AuCu3-type NpPd<sub>3</sub> was studied in r2SCAN, where its highest magnetic moment on any atom equals 3.23 μB, its magnetisation μ<sub>0M</sub> equals 0.00 T, its abs((N_↑ − N_↓)/(N_↑ + N_↓)) at E<sub>F</sub> equals 0.00 % and its magnetic energy difference ΔE = E<sub>other</sub> − E<sub>FM</sub> (lowest-energy other order) equals -31 meV per magnetic atom. In the lab, it shows an ordered moment of 2 μB (AuCu3 type, for Np, neutron diffraction or Mössbauer).

Ni16Sn15AsO48 (R3) was studied in r2SCAN+U (remark: the magnetic order is undecided), where its highest magnetic moment on any atom equals 1.72 μB, its magnetisation μ<sub>0M</sub> equals 0.00 T and its magnetic energy difference ΔE = E<sub>other</sub> − E<sub>FM</sub> (lowest-energy other order) equals -2 meV per magnetic atom.

Within HSE06, triclinic Ca1 Gd4 O7 (P-1, No. 2) (remark: the magnetic order is undecided) is found to have a highest magnetic moment on any atom of 6.88 μB, a magnetisation μ<sub>0M</sub> of 0.23 T and a magnetic energy difference ΔE = E<sub>other</sub> − E<sub>FM</sub> (lowest-energy other order) of -2 meV per magnetic atom.

tetragonal Mn1 Pt5 Sb1 (P4/mmm, No. 123) was studied in r2SCAN, where its highest magnetic moment on any atom equals 4.16 μB, its magnetisation μ<sub>0M</sub> equals 0.46 T, its abs((N_↑ − N_↓)/(N_↑ + N_↓)) at E<sub>F</sub> equals 19 % and its magnetic energy difference ΔE = E<sub>other</sub> − E<sub>FM</sub> (lowest-energy other order) equals 21 meV per magnetic atom.

Within r2SCAN, Mn10Si3Sb3 (P-62m) is found to have a highest magnetic moment on any atom of 3.55 μB, a magnetisation μ<sub>0M</sub> of 1.48 T, an abs((N_↑ − N_↓)/(N_↑ + N_↓)) at E<sub>F</sub> of 24 % and a magnetic energy difference ΔE = E<sub>other</sub> − E<sub>FM</sub> (lowest-energy other order) of 22 meV per magnetic atom.

hexagonal C2 Cr1 Ti1 (P6<sub>3</sub>/mmc, No. 194) was studied in r2SCAN, where its highest magnetic moment on any atom equals 0.65 μB, its magnetisation μ<sub>0M</sub> equals 0.00 T, its abs((N_↑ − N_↓)/(N_↑ + N_↓)) at E<sub>F</sub> equals 0.00 % and its magnetic energy difference ΔE = E<sub>other</sub> − E<sub>FM</sub> (lowest-energy other order) equals -7 meV per magnetic atom.

Within r2SCAN, cubic Mn2 O7 Sm2 (Fd-3m, No. 227) (remark: 4f moments left out) is found to have a highest magnetic moment on any atom of 2.61 μB, a magnetisation μ<sub>0M</sub> of 0.55 T and a magnetic energy difference ΔE = E<sub>other</sub> − E<sub>FM</sub> (lowest-energy other order) of 1 meV per magnetic atom.

Within r2SCAN, tetragonal Fe3 Pd8 (I4/mmm, No. 139) is found to have a highest magnetic moment on any atom of 3.36 μB, a magnetisation μ<sub>0M</sub> of 0.90 T, an abs((N_↑ − N_↓)/(N_↑ + N_↓)) at E<sub>F</sub> of 53 % and a magnetic energy difference ΔE = E<sub>other</sub> − E<sub>FM</sub> (lowest-energy other order) of 4 meV per magnetic atom.

Within r2SCAN, Ba3InO (Pm-3m) is found to have a highest magnetic moment on any atom of 0.31 μB, a magnetisation μ<sub>0M</sub> of 0.06 T, an abs((N_↑ − N_↓)/(N_↑ + N_↓)) at E<sub>F</sub> of 42 % and a magnetic energy difference ΔE = E<sub>other</sub> − E<sub>FM</sub> (lowest-energy other order) of 7 meV per magnetic atom.

monoclinic Fe2 Ga3 Mn4 (C2/m, No. 12) was studied in r2SCAN, where its highest magnetic moment on any atom equals 3.47 μB, its magnetisation μ<sub>0M</sub> equals 1.79 T, its abs((N_↑ − N_↓)/(N_↑ + N_↓)) at E<sub>F</sub> equals 34 % and its magnetic energy difference ΔE = E<sub>other</sub> − E<sub>FM</sub> (lowest-energy other order) equals 14 meV per magnetic atom.

Within r2SCAN, rhombohedral Au2 Pt3 (R-3m, No. 166) (remark: the magnetic order is undecided) is found to have a highest magnetic moment on any atom of 0.40 μB, a magnetisation μ<sub>0M</sub> of 0.00 T, an abs((N_↑ − N_↓)/(N_↑ + N_↓)) at E<sub>F</sub> of 0.00 % and a magnetic energy difference ΔE = E<sub>other</sub> − E<sub>FM</sub> (lowest-energy other order) of -2 meV per magnetic atom.

rhombohedral B2 Cr1 O6 Y1 (R-3, No. 148) was studied in r2SCAN+U+rVV10 (remark: the magnetic order is undecided), where its highest magnetic moment on any atom equals 2.47 μB, its magnetisation μ<sub>0M</sub> equals 0.35 T and its magnetic energy difference ΔE = E<sub>other</sub> − E<sub>FM</sub> (lowest-energy other order) equals 0.0 meV per magnetic atom.

Within r2SCAN+U, orthorhombic Ba1 Fe2 O9 P2 (Pnma, No. 62) is found to have a highest magnetic moment on any atom of 4.03 μB, a magnetisation μ<sub>0M</sub> of 0.00 T and a magnetic energy difference ΔE = E<sub>other</sub> − E<sub>FM</sub> (lowest-energy other order) of -88 meV per magnetic atom.

Within HSE06, ferberite (iron tungstate) (P2/c, No. 13) is found to have a highest magnetic moment on any atom of 3.47 μB, a magnetisation μ<sub>0M</sub> of 0.00 T and a magnetic energy difference ΔE = E<sub>other</sub> − E<sub>FM</sub> (lowest-energy other order) of -5 meV per magnetic atom. Experimentally, it has an ordered moment of 4.75 μB (for Fe, at 30 K, by neutron diffraction, on a powder).

Within r2SCAN+rVV10, triclinic B12 O54 Rh1 S11 (P1, No. 1) (remark: the magnetic order is undecided) is found to have a highest magnetic moment on any atom of 0.30 μB, a magnetisation μ<sub>0M</sub> of 0.01 T and a magnetic energy difference ΔE = E<sub>other</sub> − E<sub>FM</sub> (lowest-energy other order) of 0.0 meV per magnetic atom.

Within r2SCAN, tetragonal Co1 Hf7 O32 Zr8 (I-42m, No. 121) (remark: the magnetic order is undecided) is found to have a highest magnetic moment on any atom of 3.04 μB, a magnetisation μ<sub>0M</sub> of 0.11 T and a magnetic energy difference ΔE = E<sub>other</sub> − E<sub>FM</sub> (lowest-energy other order) of -1 meV per magnetic atom.

orthorhombic Mg1 Mo2 O5 (Cmcm, No. 63) was studied in r2SCAN+U, where its highest magnetic moment on any atom equals 1.01 μB, its magnetisation μ<sub>0M</sub> equals 0.00 T and its magnetic energy difference ΔE = E<sub>other</sub> − E<sub>FM</sub> (lowest-energy other order) equals -34 meV per magnetic atom.

Within r2SCAN+U, orthorhombic Li1 Mn1 O4 V1 (Cmcm, No. 63) is found to have a highest magnetic moment on any atom of 4.19 μB, a magnetisation μ<sub>0M</sub> of 0.00 T and a magnetic energy difference ΔE = E<sub>other</sub> − E<sub>FM</sub> (lowest-energy other order) of -10 meV per magnetic atom.

Within r2SCAN, trigonal Co1 Fe1 Si1 (P-3m1, No. 164) is found to have a highest magnetic moment on any atom of 2.92 μB, a magnetisation μ<sub>0M</sub> of 1.09 T, an abs((N_↑ − N_↓)/(N_↑ + N_↓)) at E<sub>F</sub> of 100 % and a magnetic energy difference ΔE = E<sub>other</sub> − E<sub>FM</sub> (lowest-energy other order) of 70 meV per magnetic atom.

Within PBEsol, monoclinic As2 Ca1 Cu1 O7 (P2<sub>1</sub>/c, No. 14) is found to have a highest magnetic moment on any atom of 0.59 μB, a magnetisation μ<sub>0M</sub> of 0.00 T and a magnetic energy difference ΔE = E<sub>other</sub> − E<sub>FM</sub> (lowest-energy other order) of -30 meV per magnetic atom.

Within r2SCAN, triclinic F40 Ga8 Ni1 Sn7 (P1, No. 1) (remark: the magnetic order is undecided) is found to have a highest magnetic moment on any atom of 1.69 μB, a magnetisation μ<sub>0M</sub> of 0.03 T and a magnetic energy difference ΔE = E<sub>other</sub> − E<sub>FM</sub> (lowest-energy other order) of 0.0 meV per magnetic atom.

rhombohedral K3 Mn2 O8 (R-3m, No. 166) was studied in r2SCAN+U (remark: the magnetic order is undecided), where its highest magnetic moment on any atom equals 0.49 μB, its magnetisation μ<sub>0M</sub> equals 0.06 T, its abs((N_↑ − N_↓)/(N_↑ + N_↓)) at E<sub>F</sub> equals 100 % and its magnetic energy difference ΔE = E<sub>other</sub> − E<sub>FM</sub> (lowest-energy other order) equals 1 meV per magnetic atom.

tetragonal Ba24 Cr1 O40 Si7 (I-4m2, No. 119) was studied in r2SCAN0 (remark: the magnetic order is undecided), where its highest magnetic moment on any atom equals 1.52 μB and its magnetisation μ<sub>0M</sub> equals 0.02 T.

Within r2SCAN, hexagonal Fe6 Ge6 Na1 (P6/mmm, No. 191) is found to have a highest magnetic moment on any atom of 2.49 μB, a magnetisation μ<sub>0M</sub> of 0.00 T, an abs((N_↑ − N_↓)/(N_↑ + N_↓)) at E<sub>F</sub> of 0.00 % and a magnetic energy difference ΔE = E<sub>other</sub> − E<sub>FM</sub> (lowest-energy other order) of -36 meV per magnetic atom.